Computed values

When orthorhombic Ag3S2SbSe2 (Pmn21, orthorhombic) is calculated with HSE06 hybrid DFT, the calculated min. direct gap is 1.02 eV.

When tetragonal Al2AsSb (I-42d, tetragonal) is calculated with HSE06 hybrid DFT, the calculated min. direct gap is 1.84 eV, the ρ_calc is 4.01 g/cc and the ΔE vs. competing phases is 19 meV atom⁻¹.

When monoclinic calcium ferrate(IV) is calculated with HSE06 hybrid DFT, the calculated min. direct gap is 1.50 eV, the ρ_calc is 4.51 g/cc and the ΔE vs. competing phases is 73 meV atom⁻¹.

When orthorhombic AgP3Si2 (Cmc21, orthorhombic) is calculated with HSE06+D3, the calculated min. direct gap is 1.83 eV, the ρ_calc is 3.80 g/cc and the ΔE vs. competing phases is 50 meV atom⁻¹.

When tetragonal H4P6Si2Zn3 (I-42d, tetragonal) is calculated with r2SCANh, the calculated min. direct gap is 2.82 eV, the ρ_calc is 3.01 g/cc and the ΔE vs. competing phases is 26 meV atom⁻¹.

When triclinic GeHfO5Pb (P-1, triclinic) is calculated with HSE06 hybrid DFT, the calculated min. direct gap is 4.75 eV and the calculated band gap in the presence of spin-orbit coupling is 4.27 eV.

When hexagonal Cl4H2SZn4 (P63mc, hexagonal) is calculated with HSE06 hybrid DFT, the calculated min. direct gap is 4.90 eV, the ρ_calc is 2.74 g/cc and the ΔE vs. competing phases is 29 meV atom⁻¹.

We ran HSEsol on Ba3GaN3 (Pnma) and found that its calculated min. direct gap is 1.92 eV, its ρ_calc is 5.62 g/cc and its ΔE vs. competing phases is 59 meV atom⁻¹.

When trigonal nickel gallium sulfide (NiGa2S4) (P-3m1, trigonal) is calculated with HSE06 hybrid DFT, the calculated min. direct gap is 2.09 eV. In the lab, it shows a smallest direct gap of 1.71 eV (0 K, direct absorption edge against temperature).

We ran HSE06 hybrid DFT on Mg2SnGeSb4 (I-4) and found that its calculated min. direct gap is 0.94 eV.

We ran HSE06 hybrid DFT on tetragonal BiLaO4Th2 (P4/mmm, tetragonal) and found that its calculated min. direct gap is 0.99 eV, its ρ_calc is 9.53 g/cc and its ΔE vs. competing phases is 106 meV atom⁻¹.

When monoclinic Ga4Te11Zn9 (Pm, monoclinic) is calculated with HSE06 hybrid DFT, the calculated min. direct gap is 0.72 eV and the calculated band gap in the presence of spin-orbit coupling is 0.70 eV.

When Ag2InAlO4 (P-3m1) is calculated with HSE06 hybrid DFT, the calculated min. direct gap is 3.06 eV, the calculated band gap in the presence of spin-orbit coupling is 2.07 eV, the ρ_calc is 6.80 g/cc and the ΔE vs. competing phases is 97 meV atom⁻¹.

We ran HSE06 hybrid DFT on tetragonal AlFe2Ga2N5 (I-4m2, tetragonal) and found that its calculated min. direct gap is 2.60 eV and its calculated band gap in the presence of spin-orbit coupling is 2.27 eV.

We ran HSE06 hybrid DFT on tetragonal AlAs4Cu (P41, tetragonal) and found that its calculated min. direct gap is 1.35 eV.

We ran HSE06 hybrid DFT on monoclinic As2S2Se (P21, monoclinic) and found that its calculated min. direct gap is 2.30 eV and its calculated band gap in the presence of spin-orbit coupling is 2.28 eV. Measurements on As2S2Se (amorphous) find an optical gap of 2.1 eV.